HISS run on La2Pd2O5 (P42/m), (101) surface, 8.5 Å film finished: calculated energy gap = 2.74 eV
DFT (PBEsol) run on MgCoF₅ (C2/c), neutral magnesium vacancy defect, 28-atom supercell (remark: not the ground state) finished: total spin magnetic moment of the cell = 10 μB, maximum site-projected spin moment = 3.107 μB
LDA+U+SOC run on (0 1 0) GdO₂ surface (C2/m), 3.9-Å-thick slab (remark: doubtful: it includes the strain energy of another functional's geometry) finished: specific surface energy = 1.32 J m-2
SevenNet-0 (machine-learned potential) run on calcite-type TiBO3 (R-3c), neutral O vacancy, 40-atom cell, from the pure elements finished: ΔE_f = 6.19 eV
HSE06 hybrid DFT run on Ra2AuO3, (001) film, about 13 Å thick (on the ordered crystal's own axes), with Ba for the outermost Ra finished: calculated energy gap = 0.00 eV
r2SCAN meta-GGA run on Ta₂WMoC₄ (P3m1) finished: a = 2.972 Å, c-axis lattice parameter = 11.41 Å, mass density = 13.12 g cm⁻³, mean nearest-neighbor separation = 2.209 Å, smallest interatomic separation = 2.183 Å
DFT-LDA run on Y₄Ir₃Au (P4/mmm) finished: D(E) averaged from about 0.4 eV below to about 0.4 eV above E_F = 0.473 states/eV per atom
r²SCAN+SOC run on (0 1 0) Ta₂NbP surface (Cmcm), 9.6-Å-thick slab finished: D(E) averaged from about 0.2 eV below to about 0.2 eV above E_F = 0.728 states/eV per atom
rSCAN run on Zr₂Nb₂WC₅ (Cm), neutral tungsten-on-niobium antisite (site 2 of 2), 30-atom supercell finished: D(E) averaged from about 0.4 eV below to about 0.4 eV above E_F = 0.295 states/eV per atom
HSE06 hybrid DFT run on (0 0 1) A15 elemental iron surface (Pm3̄n), 5.0-Å-thick slab finished: net magnetization = 3.03 μB/atom
HSE06 hybrid DFT run on Cu₆TaVTe₈ (P4̄m2), neutral tellurium vacancy defect (next to 3 Cu and 1 V), 32-atom supercell finished: calculated largest E_g near the Fermi energy = 1.169 eV, calculated occupied-unoccupied gap = 1.169 eV
r2SCAN meta-GGA run on IrAsTe, (010) film, about 12 Å thick finished: calculated energy gap = 0.69 eV
r2SCAN meta-GGA run on NaFeH₃ (P6₃/mmc), lithium substituting for iron, substitution level 1/6 finished: D(E) averaged from about 0.4 eV below to about 0.4 eV above E_F = 0.222 states/eV per atom, electron spin polarization in an energy window around E_F = -99.04 %, total spin magnetic moment of the cell = 9 μB, maximum site-projected spin moment = 3.086 μB
HSE06 hybrid DFT run on Ag2CdGeSe3Te (Cm), (010) surface, 16.8 Å film finished: calculated smallest valence-to-conduction band gap at the same k-point = 1.451 eV
mTASK run on Hf3ZrS2Se6 (Pm), sheet, 2 layers finished: hole effective mass (harmonic mean over directions) = 0.235 mₑ
DFT-LDA run on (1 0 1) YCu₄Al₂ surface (I4/mmm), 7.9-Å-thick slab finished: workfunction = 4.95 eV
HSE06 hybrid DFT run on (0 1 0) CuAlSSe surface (Cc), 3.8-Å-thick slab finished: mean nearest-neighbor separation = 2.235 Å, z_max − z_min of the slab's atomic positions = 2.583 Å, smallest interatomic separation = 2.184 Å
r2SCAN meta-GGA run on GdDyV₂O₈ (I4̄m2) finished: average volume per atom = 13.5 Å^3/atom
rVV10 run on W2TiMoTe8 (P3m1), As substituting for Te (site 8 of 8), 1 in 24 finished: D(E) averaged from about 0.4 eV below to about 0.4 eV above E_F = 0.412 states/eV per atom
r²SCAN+D3(BJ) run on WSSe (Pm), neutral W vacancy (next to 2 S and 4 Se), 24-atom cell, from the pure elements finished: ΔE_f = 5.10 eV
r2SCAN meta-GGA run on YTaO₄ (yttrium orthotantalate) (Pmn2₁) finished: average volume per atom = 12.7 Å^3/atom [experiment: YTaO4 (P2/c): volume 12.22 Å³/atom (diffraction)]
DFT (PBEsol) run on BaSr2CaSb2O (I4mm) finished: bulk modulus B = 38 GPa
MACE-MPA-0 (machine-learned potential) run on LaZn₄ (Cmcm) finished: average volume per atom = 20.0 Å^3/atom [experiment: volume 20.01 Å³/atom (296 K, diffraction)]
DFT (PBEsol) run on CaIrAl₄Si₂ (P4/mmm), neutral silicon-on-aluminum antisite, 32-atom supercell finished: D(E) averaged from about 0.4 eV below to about 0.4 eV above E_F = 0.237 states/eV per atom